Simulation summary

PBEsol run on ZnMg6S7 in R-3m, #166, [0001] axis strained uniaxially by +2% finished: cell volume per atom = 17.3 Å3/atom
PET-OMat-S (machine-learned potential) run on AlInMgO4 in R3m, #160, at 4 gigapascals finished: cell volume per atom = 11.3 Å3/atom
PBEsol run on TaSbSe5 in I4mm, #107, at 20 gigapascals finished: cell volume per atom = 23.1 Å3/atom
PBE run on KAuTe5 in Ibam finished: cell volume per atom = 39.8 Å3/atom
PET-MAD-S 1.6 (machine-learned potential) run on indium monotelluride (InTe) in Pnnm, #58 (remark: doubtful: it relaxed to a cell whose proportions differ from the given one's by over 8%) finished: cell volume per atom = 32.8 Å3/atom; vs measured: InTe (Fm-3m): volume = 29.22 Å³/atom (diffraction)
MS2 run on rock-salt sodium chloride in Fm-3m, #225 finished: cell volume per atom = 21.9 Å3/atom; vs measured: volume = 22.19 Å³/atom (diffraction)
SevenNet-0 (machine-learned potential) run on Ga2AlAs3 in Cm, Cm order with 44% unlike pairs finished: cell volume per atom = 23.7 Å3/atom
PBEsol+U run on MgSb2TiS6 in R3, #146 finished: cell volume per atom = 21.6 Å3/atom
PBEsol run on Sc2GaInN4 in P3m1, #156, ordered, space group P3m1, 40% unlike pairs finished: cell volume per atom = 13.7 Å3/atom
PET-OMAD-S (machine-learned potential) run on tetragonal Ba122 in I4/mmm, #139 finished: cell volume per atom = 18.9 Å3/atom; vs measured: volume = 20.43 Å³/atom (293 K, diffraction)
optB88-vdW run on WSTe in R3m, #160, +1% (0001) biaxial strain finished: cell volume per atom = 22.6 Å3/atom
PBE run on SiGe in P3m1 finished: cell volume per atom = 22.0 Å3/atom